ZrPd8 (space group I4/mmm), at 2 GPa by r²SCAN => cell length a 8.355 angstrom, lattice parameter c 3.947 angstrom, D_calc 11.36 g/cm³, ⟨dNN⟩ 2.781 angstrom, shortest Pd–neighbor distance in the first coordination shell 2.778 angstrom, distance from Pd to its farthest first-shell neighbor 2.798 angstrom
S (space group P2₁/c, monoclinic) by r2SCAN+D3(BJ) => cell length a 9.700 angstrom, b 7.680 angstrom, D_calc 2.189 g/cm³, ⟨dNN⟩ 2.002 angstrom, angle between the a and c axes of the conventional cell 102.4 degrees, shortest S–neighbor distance in the first coordination shell 1.974 angstrom; vs measured: a = 9.68, b = 7.641, c = 9.409 Å (163 K, X-ray structure analysis, on the paper's own axes), density 2 g/cm³ (monoclinic β)
CsCl-type CaTe, at 1 GPa by HSE => cell length a 3.887 angstrom, D_calc 4.739 g/cm³, ⟨dNN⟩ 3.367 angstrom, shortest Te–neighbor distance in the first coordination shell 3.367 angstrom, distance from Te to its farthest first-shell neighbor 3.367 angstrom, (V − V0)/V0 -2.220 %; vs measured: CaTe (B1, Fm-3m) at ambient pressure: density 4.33 g/cm³
GaAlSe3 (space group Cmc21), +1.2% biaxial strain in the (010) plane by r2SCAN+D3(BJ) => cell length a 3.824 angstrom, b 19.34 angstrom, lattice parameter c 6.252 angstrom, D_calc 4.793 g/cm³, ⟨dNN⟩ 2.424 angstrom, shortest Al–neighbor distance in the first coordination shell 2.521 angstrom
Co₂Pt₂PdNi (space group P4mm, tetragonal) by GGA-PBEsol => cell length a 2.659 angstrom, lattice parameter c 10.88 angstrom, D_calc 14.54 g/cm³, ⟨dNN⟩ 2.601 angstrom
Fe₂PtNi₅ (space group Cmmm, orthorhombic), +1% biaxial strain in the (001) plane by GGA-PBEsol => cell length a 7.211 angstrom, b 7.213 angstrom, lattice parameter c 3.501 angstrom, D_calc 10.95 g/cm³, ⟨dNN⟩ 2.478 angstrom, shortest Ni–neighbor distance in the first coordination shell 2.449 angstrom
BaCaRu2O6 (space group Pmn21), at 7.5 GPa by r²SCAN => cell length a 7.758 angstrom, b 5.512 angstrom, lattice parameter c 5.487 angstrom, D_calc 6.730 g/cm³, ⟨dNN⟩ 2.064 angstrom, shortest Ba–neighbor distance in the first coordination shell 2.523 angstrom
HfZr₂Mn₃ (space group P3̄m1, trigonal), spins ferromagnetic by r²SCAN => cell length a 4.704 angstrom, lattice parameter c 11.55 angstrom, D_calc 7.889 g/cm³, ⟨dNN⟩ 2.870 angstrom
alpha-MoB₂, +0.5% uniaxial strain along [1-100] by r²SCAN => cell length a 3.028 angstrom, lattice parameter c 3.314 angstrom, D_calc 7.435 g/cm³, ⟨dNN⟩ 1.965 angstrom, shortest B–neighbor distance in the first coordination shell 1.745 angstrom, distance from B to its farthest first-shell neighbor 1.749 angstrom; vs measured: unstrained MoB2 (AlB2 type, P6/mmm): density 7.78 g/cm³ (X-ray density); unstrained MoB2 (hexagonal, P6/mmm): a = 3, c = 3.1 Å
A15 Mo3Pt (space group Pm-3n), at 5 GPa by r²SCAN => cell length a 4.962 angstrom, D_calc 13.13 g/cm³, ⟨dNN⟩ 2.554 angstrom, shortest Pt–neighbor distance in the first coordination shell 2.774 angstrom, distance from Pt to its farthest first-shell neighbor 2.774 angstrom, (V − V0)/V0 -1.695 %; vs measured: Mo3Pt (Pm-3n) at ambient pressure: a = 4.987 Å (diffraction)
Ta₂MoSe₂Te₄ (space group P3m1, trigonal) by r2SCAN+rVV10 => cell length a 3.557 angstrom, lattice parameter c 21.24 angstrom, D_calc 8.036 g/cm³, ⟨dNN⟩ 2.714 angstrom
Ag3Cu3Sn2 (space group R3m), at 4.5 GPa by r²SCAN => cell length a 4.477 angstrom, lattice parameter c 21.98 angstrom, D_calc 9.812 g/cm³, ⟨dNN⟩ 2.690 angstrom, shortest Ag–neighbor distance in the first coordination shell 2.641 angstrom, distance from Ag to its farthest first-shell neighbor 3.290 angstrom
Ga2NP (space group R3m), at 8 GPa by r²SCAN => cell length a 3.447 angstrom, lattice parameter c 17.19 angstrom, D_calc 5.197 g/cm³, ⟨dNN⟩ 2.034 angstrom, mean first-shell distance ⟨R⟩ for the Ga site 2.028 angstrom
LaYFe₂CGe₂ (space group Cm, monoclinic), +1% uniaxial strain along [100] by r²SCAN => cell length a 11.00 angstrom, b 4.022 angstrom, lattice parameter c 7.033 angstrom, D_calc 6.815 g/cm³, ⟨dNN⟩ 2.193 angstrom, shortest La–neighbor distance in the first coordination shell 2.722 angstrom
CrRhNi2 (space group F222), +2.4% biaxial strain in the (001) plane by r²SCAN (remark: doubtful) => cell length a 5.231 angstrom, b 5.233 angstrom, lattice parameter c 7.136 angstrom, D_calc 9.259 g/cm³, ⟨dNN⟩ 2.570 angstrom, shortest Cr–neighbor distance in the first coordination shell 2.570 angstrom
orthorhombic ZnGeN₂ (space group Pna2₁, orthorhombic), +1% uniaxial strain along [001] by r²SCAN => cell length a 5.442 angstrom, b 6.420 angstrom, lattice parameter c 5.245 angstrom, D_calc 6.017 g/cm³, ⟨dNN⟩ 1.903 angstrom, shortest Ge–neighbor distance in the first coordination shell 1.857 angstrom; vs measured: ZnGeN2 (Pna21): a = 5.45 Å (powder, neutron diffraction, on the paper's own axes)
Hf₃SiO (space group Cmcm, orthorhombic) by r²SCAN => cell length a 3.430 angstrom, b 10.96 angstrom, lattice parameter c 8.351 angstrom, D_calc 12.26 g/cm³, ⟨dNN⟩ 2.345 angstrom, shortest Si–neighbor distance in the first coordination shell 2.653 angstrom
Mn₃Fe₂Ni₂ (space group Imm2, orthorhombic), at 10 GPa by GGA-PBEsol (remark: doubtful) => cell length a 2.400 angstrom, b 3.461 angstrom, lattice parameter c 16.93 angstrom, D_calc 9.305 g/cm³, ⟨dNN⟩ 2.388 angstrom, shortest Ni–neighbor distance in the first coordination shell 2.379 angstrom
β-CuCNS (space group R3m), +1.6% uniaxial strain along [11-20] by HSE => cell length a 3.893 angstrom, lattice parameter c 16.41 angstrom, D_calc 2.786 g/cm³, ⟨dNN⟩ 1.477 angstrom, shortest S–neighbor distance in the first coordination shell 1.657 angstrom, distance from S to its farthest first-shell neighbor 1.657 angstrom; vs measured: unstrained CuCNS (β, 3R, R3m): a = 3.856, c = 16.453 Å (single crystal, X-ray diffraction); unstrained CuCNS (phase not stated): density 2843 kg/m³ (298 K)
HfZr₂VN₄ (space group Cm, monoclinic), +0.75% uniaxial strain along [100] by GGA-PBEsol => cell length a 5.499 angstrom, b 3.149 angstrom, lattice parameter c 10.29 angstrom, D_calc 8.868 g/cm³, ⟨dNN⟩ 2.198 angstrom, shortest N–neighbor distance in the first coordination shell 2.122 angstrom
CaNaAuGeS₄ (space group C2, monoclinic) by HSE => cell length a 9.370 angstrom, b 7.083 angstrom, lattice parameter c 6.978 angstrom, D_calc 4.011 g/cm³, ⟨dNN⟩ 2.377 angstrom, angle between the a and c axes of the conventional cell 124.5 degrees
RuCu₃Al₅ (space group I4̄m2, tetragonal) by r²SCAN => cell length a 3.969 angstrom, lattice parameter c 17.63 angstrom, D_calc 5.102 g/cm³, ⟨dNN⟩ 2.426 angstrom, shortest Al–neighbor distance in the first coordination shell 2.402 angstrom, distance from Al to its farthest first-shell neighbor 3.023 angstrom
Ba₃Sr₃Pb₂SbGe₃ (space group C2, monoclinic), -2% biaxial strain in the (010) plane by r²SCAN => cell length a 10.10 angstrom, b 12.43 angstrom, lattice parameter c 6.636 angstrom, D_calc 5.827 g/cm³, ⟨dNN⟩ 3.128 angstrom, shortest Ge–neighbor distance in the first coordination shell 2.857 angstrom
Zr₂Ta₂FeCo (space group P42₁2, tetragonal) by GGA-PBEsol => cell length a 6.104 angstrom, lattice parameter c 5.234 angstrom, D_calc 11.22 g/cm³, ⟨dNN⟩ 2.577 angstrom